DFT results

DFT (PBEsol) gives Cd$_2$Zr in P6$_3$/mmc a density of 8.528 g/cm³, a mean distance to the nearest neighbour of 2.908 Å, a lattice constant a of 5.632 Å, a lattice constant c of 8.960 Å and a mean distance from the Zr site to its 16 nearest neighbours of 3.306 Å. r²SCAN+SOC gives a sheet of MoWO$_6$ (remark: doubtful) an electron affinity of 6.85 eV. DFT (PBE) gives Ge$_2$Si in Pmn2$_1$ a transverse speed of sound in a polycrystal of 3.520 km/s and an elastic Debye temperature of 408.2 K. DFT (PBEsol) gives Zn$_4$PbSe$_5$ in I4/mmm (using the PbSn$_4$Se$_5$ cell parameters) (remark: doubtful) a density of states within about 0.2 eV of the Fermi level of 0.251 states/eV per atom. Experimentally, GeO2 (rutile, P42/mnm) has a band gap of 4.68 eV (10 K, optical absorption). PBE0@PBE predicts that pyrite-type GeO$_2$ has a calculated smallest direct gap of 3.443 eV. r2SCAN meta-GGA gives Pd$_3$LaB in Pm-3m a calculated band gap of 0.00 eV. DFT (PBE) predicts that a sheet of WNbS$_2$Se$_2$ (remark: doubtful) has a work function of 5.77 eV. Experiment gives GaSb (F-43m) a Poisson's ratio of 0.248 (isotropic average of measured elastic constants), a hardness of 450 kgf/mm², or 4.41 GPa (zincblende), a longitudinal speed of sound of 4.3 km/s, a transverse speed of sound of 2.52 km/s and a Debye temperature of 274 K (zincblende, 200 K, calorimetric). r2SCAN meta-GGA gives zincblende GaSb a Poisson's ratio (Hill average) of 0.247, a Vickers hardness (empirical estimate) of 4.810 GPa, a longitudinal speed of sound in a polycrystal of 4.146 km/s, a transverse speed of sound in a polycrystal of 2.404 km/s and an elastic Debye temperature of 259.0 K. MACE-MPA-0 (machine-learned potential) gives BiNaS$_2$ in R-3m a volume of 24.5 Å³ per atom. PBE0@PBE gives NbTaK$_2$O$_6$ in R3m a calculated smallest direct gap of 4.761 eV. DFT (PBEsol) predicts that SnTiSr$_2$O$_6$ in Fm-3m (remark: doubtful) has an electron effective mass of 3.06 electron masses. PET-OMat-S (machine-learned potential) gives Co$_3$Mn in Pm-3m a longitudinal speed of sound in a polycrystal of 5.711 km/s, a transverse speed of sound in a polycrystal of 3.935 km/s and an elastic Debye temperature of 585.4 K. In the lab, unstrained LuLaO3 (perovskite, Pnma) shows an optical gap of 5.6 eV. HSE03 gives LuLaO$_3$ in P3m1 (biaxially strained by +2% in the (0001) plane) a calculated band gap of 5.00 eV. DFT (PBEsol) gives AlGa$_3$B$_2$N$_6$ in Cm (external pressure of 12 GPa) an electron effective mass of 0.46 electron masses. DFT (PBE) gives NaBaHfBiO6 in F-43m a density of 7.281 g/cm³, a mean distance to the nearest neighbour of 2.254 Å, a lattice constant a of 8.374 Å and a mean distance from the Hf site to its 6 nearest neighbours of 2.072 Å. DFT-LDA gives Ag2PdP2O7 in C2/c (-2% biaxial strain in the (010) plane) (remark: doubtful: it relaxed to a cell whose proportions differ from the given one's by over 8%) a calculated band gap of 1.21 eV. SevenNet-l3i5 (machine-learned potential) gives NbZrF$_6$ in Fm-3m (biaxially strained by -0.5% in the (111) plane) a volume of 19.0 Å³ per atom. DFT (PBE) predicts that WTa in Cmmm has a volume of 17.0 Å³ per atom. PBE+U gives Co$_6$Gd$_6$AsP$_{16}$ in I-43m a lattice constant a of 10.01 Å. HSE06@PBE gives Sr2ZrHfO6 in P4mm a calculated band gap of 5.39 eV. DFT (PBE) predicts that PdCo3 in R-3m (-1.5% biaxial strain in the (0001) plane) has a lattice constant a of 2.557 Å, a lattice constant c of 25.29 Å, a density of 9.858 g/cm³, a mean distance to the nearest neighbour of 2.489 Å, a shortest distance from Pd to its first shell of neighbours of 2.557 Å and a longest distance from Pd to its first shell of neighbours of 2.681 Å. SCAN gives MgPt in P213 a density of states within about 0.2 eV of the Fermi level of 0.389 states/eV per atom. DFT (PBE) predicts that SnNiBaTe$_4$ in I-4 (+1.5% biaxial strain parallel to (001), zero out-of-plane strain) has a density of states within about 0.2 eV of the Fermi level of 0.430 states/eV per atom, an energy relative to the unstrained cell of 2.335 meV/atom and a mean in-plane stress, positive in tension of 0.785 GPa. PET-OMAD-S (machine-learned potential) predicts that AgO in P4$_2$/mmc (+1.6% biaxial strain parallel to (001), zero out-of-plane strain) has a lowest optical phonon at the zone centre (negative if imaginary) of 117.0 cm⁻¹.